Computed values

We ran DFT-PBEsol on scandium gallium niobium oxide (ScGaNb$_2$O$_8$) (P$\bar{1}$) (+3% biaxial strain in the (010) plane) and found that its volume is 11 Å³/atom. We ran DFT (r2SCAN) on the Sc-Ru-Ir-In compound Sc$_3$RuIr$_2$In$_3$ (P$\bar{6}$2m) and found that its volume is 19 Å³/atom. We ran vdW-DF3-opt2 on fcc Ar (at 6 GPa) and found that its volume is 24 Å³/atom. We ran rev-vdW-DF2 on RhTeCl (C2/m) and found that its volume is 23 Å³/atom. When ruthenium germanide (Ru$_2$Ge) (P$\bar{6}$2m) is calculated with HISS+SOC, the volume is 14 Å³/atom. When Au$_3$VS$_3$Te (R3m) is calculated with DFT-PBEsol, the volume is 25 Å³/atom. When nickel gallium phosphide (Ni$_5$GaP) (P4/mmm) (-2% biaxial strain in the (100) plane) is calculated with HSE03, the volume is 11 Å³/atom. When ZrB12 (Fm-3m) is measured, the volume is 7.81 Å³/atom (140 K, diffraction). We ran HISS on ZrB12 (Fm-3m) and found that its volume is 8 Å³/atom. We ran DFT (r2SCAN) on Bi$_2$SeO$_6$ (Cmce) and found that its volume is 12 Å³/atom. We ran DFT-PBEsol on the Nb-V compound Nb$_6$V$_7$ (R$\bar{3}$m) and found that its volume is 15 Å³/atom. When LaTlS2 (R-3m) is calculated with DFT (LDA), the volume is 27 Å³/atom. When Hg$_3$ZnS$_2$Te$_2$ (P3m1) (-2.4% biaxial strain in the (0001) plane) is calculated with OFR2, the volume is 28 Å³/atom. When Pb4Sn2Se5Te (P3m1) (at 2 GPa) is calculated with hybrid DFT (HSE06) (remark: doubtful: the k-mesh, or the interpolation on it, may be too coarse), the volume is 29 Å³/atom. When scandium palladium germanide (Sc$_5$PdGe$_4$) (P4/mmm) is calculated with DFT-PBEsol, the volume is 18 Å³/atom. When ZrNbV4 (Cm) is calculated with DFT (r2SCAN), the volume is 16 Å³/atom. Experiment gives As (R-3m) a volume of 21.33 Å³/atom (78 K, diffraction). When As (Pm-3m) is calculated with DFT (LDA), the volume is 19 Å³/atom.